Ba$_{2}$LaNbO$_{6}$ [C2/m, monoclinic], +0.75% biaxial strain in the (010) plane
functional: DFT-r2SCAN
volume: 16.3 Å³ per atom
experiment: unstrained Ba2LaNbO6 (C2/m): volume 15.61 Å³/atom (300 K, diffraction)

Sn$_{3}$HgSe$_{4}$ [R-3m, rhombohedral]
functional: DFT-PBEsol
volume: 25.4 Å³ per atom

ZnO [P4$_{2}$/mmc, tetragonal]
functional: DFT-PBEsol
volume: 11.9 Å³ per atom
experiment: ZnO (P63mc): volume 11.90 Å³/atom (293 K, diffraction)

TiTaW$_{2}$Mo$_{4}$ [R-3m, rhombohedral], -0.5% biaxial strain in the (0001) plane
functional: DFT-PBEsol
volume: 15.6 Å³ per atom

bcc In
functional: MACE-MPA-0 (machine-learned potential)
volume: 27.5 Å³ per atom
experiment: In (I4/mmm): volume 26.02 Å³/atom (diffraction)

rock-salt SnSb [Fm-3m], -0.5% uniaxial strain along [001]
functional: MACE-MPA-0 (machine-learned potential)
volume: 29.2 Å³ per atom
experiment: unstrained SnSb (Fm-3m): volume 28.79 Å³/atom (diffraction)

ZrHfO$_{4}$ [P-4m2, tetragonal]
functional: DFT-PBEsol
volume: 10.9 Å³ per atom

cubic CsPbBr$_{3}$ [Pm-3m, cubic], -1.5% uniaxial strain along [110]
functional: PBE+D3(BJ)
volume: 41.8 Å³ per atom
experiment: unstrained CsPbBr3 (Pm-3m): volume 40.45 Å³/atom (diffraction)

CaGa2P2 [P63/mmc], at 3 GPa
functional: DFT-PBE
volume: 20.5 Å³ per atom

BaSrHfTiO$_{6}$ [F-43m, cubic]
functional: DFT (LDA)
volume: 12.7 Å³ per atom

ZnRh [Pm-3m]
functional: DFT (LDA)
volume: 12.8 Å³ per atom

CuAu-ordered InGaSb$_{2}$ [P-4m2, tetragonal]
functional: DFT-PBEsol
volume: 31.6 Å³ per atom